Measurements on undoped As2Te3 (C2/m) find a band gap of 0.43 eV. PBE+D3(BJ) predicts that the neutral point defect As_Te (site 3 of 3) in monoclinic diarsenic tritelluride [C2/m] (30-atom simulation cell) has a calculated max. energy gap near E_F of 0.244 eV.

LDA predicts that the neutral point defect Cuᵢ in trigonal WMo₃SSe₇ [P3m1] (36-atom simulation cell) has a calculated max. energy gap near E_F of 0.357 eV and a calculated HOMO-LUMO gap of 0.000 eV.